Simulation summary

Calculations on tetragonal CuPtCo5 (I4mm, no. 107) with hybrid DFT (HSE06) yield a magnetization M of 1.42 μ_B/atom.
Measurements on CuUP2 (I4/mmm) find a net moment of 0.245 μB/atom (by magnetic measurements, on a single crystal). With PBEsol+SOC, we obtain for tetragonal CuUP2 (I4/mmm, no. 139) ((001) plane strained biaxially by +1.5%) (remark: doubtful) a magnetization M of 0.24 μ_B/atom.
With WC, we obtain for cubic CrRb3Te4 (I-43m, no. 217) a magnetization M of 0.13 μ_B/atom.
With hybrid DFT (HSE06), we obtain for hexagonal Ni7Si (P-6m2, no. 187) a magnetization M of 0.65 μ_B/atom.
Calculations on orthorhombic yttrium chromite (Pnma, no. 62) with vdW-DF (remark: not the ground state) yield a magnetization M of 0.60 μ_B/atom.
Calculations on monoclinic Ni8Pt2Co (C2/m, no. 12) ((010) biaxial strain, ε_∥ = +1%, ε_⊥ = 0) with DFT-PBEsol yield a magnetization M of 0.70 μ_B/atom.
Calculations on orthorhombic Ga2Fe3Cr3 (Pmmm, no. 47) with DFT-PBEsol (remark: doubtful) yield a magnetization M of 0.87 μ_B/atom.
Calculations on monoclinic InTi2BaO6 (Cm, no. 8) (in the unit cell of BaTi2AlO6) with DFT-PBEsol yield a magnetization M of 0.07 μ_B/atom.
Calculations on rhombohedral VMn3Ag3Te8 (R-3m, no. 166) with DFT-PBEsol yield a magnetization M of 0.87 μ_B/atom.
Calculations on BaCuCrAs2 (I-4m2) (spins parallel) with DFT-PBEsol yield a magnetization M of 0.59 μ_B/atom.
With DFT (r2SCAN), we obtain for tetragonal CoFe6Si (P4/mmm, no. 123) ((110) plane strained biaxially by +0.5%) a magnetization M of 2.05 μ_B/atom.
With DFT (r2SCAN), we obtain for rhombohedral Fe3MnHf2 (R-3m, no. 166) a magnetization M of 1.20 μ_B/atom.
Calculations on tetragonal MnCdO3 (I4/mcm, no. 140) (in the unit cell of CdTiO3) with optPBE-vdW yield a magnetization M of 0.60 μ_B/atom.
With DFT-PBEsol, we obtain for tetragonal InPu2Si (P4/mmm, no. 123) (remark: not the ground state) a magnetization M of 0.00 μ_B/atom.
In the lab, BiFeO3 (perovskite) shows a saturation moment per atom of 0.01 μB (in a saturating field, 5 K, weak ferromagnetism of canted antiferromagnet, epitaxial film, SQUID magnetometry). Calculations on rhombohedral bismuth ferrite (R3c, no. 161) with vdW-DF-cx yield a magnetization M of 0.00 μ_B/atom.
With r2SCAN+D3(BJ), we obtain for VTiNbS6 (R3) (on the lattice of VHfNbS6) a magnetization M of 0.22 μ_B/atom.
With PBEsol+SOC, we obtain for Ta2TiWCo8 (P-4m2) (remark: doubtful: the result may owe much to the strain of another method's geometry) a magnetization M of 0.30 μ_B/atom.
With HSE06+D3(BJ), we obtain for triclinic C6H8Cl6Cu2N4 (P-1, no. 2) ((001) plane strained biaxially by -0.8%) (remark: not the ground state) a magnetization M of 0.08 μ_B/atom.
In experiments on unstrained MnAlGe (Cu2Sb type, P4/nmm), the saturation moment per atom is 0.567 μB. With DFT-PBEsol, we obtain for Cu2Sb-type manganese aluminum germanide (P4/nmm, no. 129) (uniaxial strain ε = +1% along [100]) a magnetization M of 0.59 μ_B/atom.
Calculations on UPb (P4/mmm) with DFT-PBEsol yield a magnetization M of 1.54 μ_B/atom.
With DFT (LDA), we obtain for tetragonal CuCs2H4 (I4/mmm, no. 139) (remark: doubtful: the smearing may have much effect on the result) a magnetization M of 0.00 μ_B/atom.
Experiment gives unstrained UBiTe (P4/nmm) a saturation moment per atom of 0.7333 μB (single crystal, along c, 2 K, VSM magnetisation against field). Calculations on UBiTe (P4/nmm) (+3% biaxial strain in the (001) plane, other dimensions held) with mBEEF yield a magnetization M of 0.93 μ_B/atom.
With WC, we obtain for trigonal NiFe2 (P-3m1, no. 164) a magnetization M of 1.95 μ_B/atom.
With DFT-PBEsol, we obtain for CrNi3As2 (Ibam) (on the lattice of CrPd3As2) a magnetization M of 0.29 μ_B/atom.
Calculations on tetragonal FeMn3Y2Si4 (P-4m2, no. 115) (+4.5% [001]/[110] shear strain) with DFT (r2SCAN) yield a magnetization M of 0.76 μ_B/atom.
Calculations on monoclinic CoRh2 (C2/m, no. 12) with DFT (LDA) yield a magnetization M of 0.73 μ_B/atom.
Calculations on tetragonal Al5Ni2RhCo2 (P4mm, no. 99) with DFT (LDA) (remark: doubtful) yield a magnetization M of 0.00 μ_B/atom.
Calculations on monoclinic ZrMnLi2Se4 (P2/m, no. 10) (spins antiparallel between neighbouring (100) planes) with SOGGA yield a magnetization M of 0.00 μ_B/atom.
With PBEsol+U, we obtain for cubic Mg3Tm (Pm-3m, no. 221) (in the unit cell of TmIn3) a magnetization M of 0.26 μ_B/atom.
With DFT-PBEsol, we obtain for CsCl-type cobalt monosilicide (uniaxial strain ε = -1% along [111]) a magnetization M of 0.24 μ_B/atom.
Calculations on tetragonal ZnCo2Lu3 (P4/mmm, no. 123) (in the unit cell of Y3Co2Zn) with DFT-PBEsol yield a magnetization M of 0.11 μ_B/atom.
With hybrid DFT (HSE06), we obtain for FePd2Cu (I4/mmm) (spins parallel) a magnetization M of 1.02 μ_B/atom.